{"formula": "ordered W0.25Mo0.75", "sg": "P2/m", "case": "uniaxial ε_[001] = +2.4%, ε_⊥ = 0", "xc": "GGA-PBEsol", "remark": "doubtful", "ΔE vs. the undeformed cell [meV per atom]": 12.32}
{"formula": "BGaAlP3", "sg": "Imm2", "xc": "GGA-PBEsol", "hole eff. mass (directional harmonic avg.) [m_0]": 0.279}
{"formula": "ordered W0.5Mo0.5S2", "sg": "P-6m2", "xc": "HSE06@PBE", "theoretical bandgap [eV]": 1.44, "observed": "W0.5Mo0.5S2 (alloy, P63/mmc): band gap 1.4 eV (photoluminescence at ambient conditions)"}
{"formula": "Na3WN3", "sg": "Cc", "case": "+0.5% biaxial strain in the (010) plane", "xc": "GGA-PBEsol", "electron effective mass [m_0]": 0.80}
{"formula": "GeSc2Sb2Te7", "sg": "P-3m1", "xc": "HSE", "remark": "doubtful: the gap is so narrow that the bands may be crossed or inverted", "theoretical bandgap [eV]": 0.13}
{"formula": "MoAl5", "sg": "P6322", "case": "+2% uniaxial strain along [0001]", "xc": "optB86b-vdW", "density of states within about 0.4 eV of the Fermi energy [states/eV per atom]": 0.209, "ΔE vs. the undeformed cell [meV per atom]": 4.586, "uniaxial stress (+ tensile, − compressive) [GPa]": 4.701}
{"formula": "Bi3TiAl2O9", "sg": "P4/mmm", "case": "P = 8 GPa", "xc": "GGA-PBEsol", "unit-cell parameter a [Å]": 3.778, "unit-cell edge length c [Å]": 11.29, "crystal density [g/cc]": 8.995, "average nearest-neighbor distance [Å]": 2.015, "shortest center-to-vertex distance in the Al coordination polyhedron [Å]": 1.841, "maximum distance from Al to its first-shell neighbors [Å]": 1.890}
{"formula": "PbGe", "sg": "P6_3mc", "case": "P = 4.5 GPa", "xc": "GGA-PBE", "theoretical bandgap [eV]": 0.00}
{"formula": "SrCd2As2", "sg": "P-3m1", "xc": "revTPSS", "theoretical direct band gap [eV]": 0.363}
{"formula": "Ni2AuIn3", "sg": "Cccm", "xc": "GGA-PBE", "remark": "doubtful: it includes the strain energy of another functional's geometry", "formation energy per atom [eV per atom]": -0.13}
{"formula": "Sr2FeTl2O6", "sg": "I4/mmm", "xc": "PBE+U", "theoretical band gap on the k-point mesh, which may exceed the true gap (0 if below 0.1 eV) [eV]": 0.00}
{"formula": "ScLa2AlO6", "sg": "R3", "xc": "SevenNet-l3i5 (machine-learned potential)", "remark": "without LO-TO splitting", "highest Γ-point phonon frequency [cm-1]": 606}